Calculated properties

rhombohedral BaAl2ZrO6 (R32), pressurized to 2 GPa by DFT (PBE) → unit-cell parameter a 5.382 Å, lattice constant c 13.25 Å, density 5.674 g/cm3, average nearest-neighbour interatomic distance 2.009 Å, shortest Zr–neighbor distance in the first coordination shell 2.073 Å, maximum first-shell bond length around zirconium 2.073 Å
defect chalcopyrite zinc thiogallate by DFT (PBE) → unit-cell parameter a 5.378 Å, lattice constant c 10.55 Å, density 3.624 g/cm3, average nearest-neighbour interatomic distance 2.331 Å [experiment: a = 5.274, c = 10.44 Å (thiogallate), density 3.7 g/cm³]
AuMnC2O6 (R-3), at 10 GPa by DFT-LDA → unit-cell parameter a 4.730 Å, lattice constant c 14.51 Å, density 6.588 g/cm3, average nearest-neighbour interatomic distance 1.452 Å, shortest O–neighbor distance in the first coordination shell 1.283 Å, maximum first-shell bond length around oxygen 1.283 Å
monoclinic Mo5CrN6 (C2/m), (001)-plane biaxial strain: -2% by DFT (PBEsol) → unit-cell parameter a 14.31 Å, unit cell dimension b 2.756 Å, lattice constant c 5.622 Å, density 9.227 g/cm3, average nearest-neighbour interatomic distance 2.091 Å, shortest Mo–neighbor distance in the first coordination shell 2.092 Å
orthorhombic iron(II) disulfide, +0.8% [001] uniaxial strain by DFT (PBE) → unit-cell parameter a 4.424 Å, unit cell dimension b 5.407 Å, lattice constant c 3.417 Å, density 4.873 g/cm3, average nearest-neighbour interatomic distance 2.227 Å, shortest S–neighbor distance in the first coordination shell 2.227 Å [experiment: FeS2 (Pnnm): a = 4.445, b = 5.425, c = 3.386 Å (diffraction, on the paper's own axes); unstrained FeS2 (marcasite, Pnnm): density 4.8813 g/cm³ (X-ray density)]
ZnSnPAs (I212121), -1% biaxial strain in the (001) plane by DFT (PBE) → unit-cell parameter a 5.742 Å, unit cell dimension b 5.771 Å, lattice constant c 11.81 Å, density 4.923 g/cm3, average nearest-neighbour interatomic distance 2.459 Å, shortest Zn–neighbor distance in the first coordination shell 2.394 Å
orthorhombic Fe2CoMo3O12 (Cmm2) by PBE+U → unit-cell parameter a 6.522 Å, unit cell dimension b 6.639 Å, lattice constant c 9.328 Å
zinc-blende GaAs (F-43m) by DFT (PBEsol) → unit-cell parameter a 5.661 Å, density 5.296 g/cm3, average nearest-neighbour interatomic distance 2.451 Å, shortest As–neighbor distance in the first coordination shell 2.451 Å, maximum first-shell bond length around arsenic 2.451 Å [experiment: a = 5.65 Å (unstrained), density 5.318 g/cm³ (cubic, 300 K)]
rutile niobium dioxide by DFT-LDA → unit-cell parameter a 4.862 Å, lattice constant c 2.862 Å, density 6.132 g/cm3, average nearest-neighbour interatomic distance 1.989 Å, minimum distance from Nb to any other atom 1.989 Å [experiment: a = 4.846, c = 3.031 Å (rutile, high-temperature form), density 5.9 g/cm³ (rutile type)]
hexagonal WMoS2Se2 (P-6m2), -2% [1-100] uniaxial strain by PBE+D3(BJ) → unit-cell parameter a 3.166 Å, lattice constant c 12.49 Å, density 7.590 g/cm3, average nearest-neighbour interatomic distance 2.452 Å, shortest S–neighbor distance in the first coordination shell 2.404 Å, maximum first-shell bond length around sulfur 2.420 Å
orthorhombic Sr2WO5 (Pnma), (001)-plane biaxial strain: +2% by DFT (PBE) → unit-cell parameter a 7.477 Å, unit cell dimension b 5.712 Å, lattice constant c 10.86 Å, density 6.287 g/cm3, average nearest-neighbour interatomic distance 2.062 Å, shortest O–neighbor distance in the first coordination shell 1.847 Å
Rb3Au3Sb2 (R-3m) by DFT (PBE) → unit-cell parameter a 6.636 Å, lattice constant c 22.01 Å, density 6.475 g/cm3, average nearest-neighbour interatomic distance 3.097 Å [experiment: a = 6.443, c = 21.69 Å (cell listed by Materials Cloud)]
TlTiV2F10 (Fdd2) by PBE+U → unit-cell parameter a 13.62 Å, unit cell dimension b 16.54 Å, lattice constant c 7.734 Å
AlB2N3 (Cm) by DFT (PBE) → unit-cell parameter a 5.824 Å, unit cell dimension b 2.640 Å, lattice constant c 7.055 Å, density 2.846 g/cm3, average nearest-neighbour interatomic distance 1.543 Å, cell angle beta (conventional cell) 102.8 deg
orthorhombic AuTe2I (Pmma), -0.8% [010] uniaxial strain by r2SCAN meta-GGA → unit-cell parameter a 13.03 Å, unit cell dimension b 4.059 Å, lattice constant c 4.817 Å, density 7.552 g/cm3, average nearest-neighbour interatomic distance 2.888 Å, shortest Au–neighbor distance in the first coordination shell 2.707 Å [experiment: AuTe2I (Pmma): a = 12.579, b = 4.056, c = 4.741 Å (diffraction, on the paper's own axes)]
orthorhombic Ni3Sn2 (Pnma) by DFT (PBEsol) → unit-cell parameter a 7.060 Å, unit cell dimension b 5.147 Å, lattice constant c 8.069 Å, density 9.367 g/cm3, average nearest-neighbour interatomic distance 2.510 Å, shortest Ni–neighbor distance in the first coordination shell 2.472 Å [experiment: a = 7.121, b = 5.193, c = 8.145 Å (powder XRD, on the paper's own axes)]
orthorhombic SnSiO4 (Cmmm), (001)-plane biaxial strain: -0.5% by DFT (PBEsol) → unit-cell parameter a 6.247 Å, unit cell dimension b 6.404 Å, lattice constant c 2.967 Å, density 5.899 g/cm3, average nearest-neighbour interatomic distance 1.839 Å, shortest Si–neighbor distance in the first coordination shell 1.761 Å
tetragonal RbGaCuN2 (P-4m2), +3% [001] uniaxial strain by DFT-LDA → unit-cell parameter a 3.627 Å, lattice constant c 6.349 Å, density 4.906 g/cm3, average nearest-neighbour interatomic distance 2.189 Å, shortest Ga–neighbor distance in the first coordination shell 1.996 Å, maximum first-shell bond length around gallium 1.996 Å
rhombohedral La2PbHfO6 (R-3), pressurized to 1.5 GPa by r2SCAN meta-GGA → unit-cell parameter a 6.159 Å, lattice constant c 14.55 Å, density 7.918 g/cm3, average nearest-neighbour interatomic distance 2.179 Å, shortest O–neighbor distance in the first coordination shell 2.084 Å, maximum first-shell bond length around oxygen 2.084 Å
CuAu-ordered InGaP2 (P-4m2), +1.5% biaxial strain in the (001) plane by DFT (PBE) → unit-cell parameter a 4.101 Å, lattice constant c 5.684 Å, density 4.281 g/cm3, average nearest-neighbour interatomic distance 2.463 Å, shortest Ga–neighbor distance in the first coordination shell 2.430 Å, maximum first-shell bond length around gallium 2.430 Å
Pb2ZrSnO6 (P4mm) by r2SCAN meta-GGA → unit-cell parameter a 4.133 Å, lattice constant c 8.314 Å, density 8.422 g/cm3, average nearest-neighbour interatomic distance 2.148 Å
LiGaO2 (Pna21), -0.5% biaxial strain in the (010) plane by DFT (PBE) → unit-cell parameter a 5.436 Å, unit cell dimension b 6.464 Å, lattice constant c 5.060 Å, density 4.059 g/cm3, average nearest-neighbour interatomic distance 1.899 Å, shortest Li–neighbor distance in the first coordination shell 1.986 Å [experiment: LiGaO2 (Pna21): a = 5.395, b = 6.367, c = 5.005 Å (diffraction, on the paper's own axes); unstrained LiGaO2 (orthorhombic, class 2mm, Pna21): density 4.19 g/cm³]
V4CoSb2 (I4/mcm) by DFT (PBE) → unit-cell parameter a 9.984 Å, lattice constant c 4.576 Å
trigonal Ge5Si3 (P3m1), +1.2% [1-100] uniaxial strain by DFT (PBEsol) → unit-cell parameter a 3.966 Å, lattice constant c 12.89 Å, density 4.264 g/cm3, average nearest-neighbour interatomic distance 2.402 Å, shortest Ge–neighbor distance in the first coordination shell 2.390 Å, maximum first-shell bond length around germanium 2.470 Å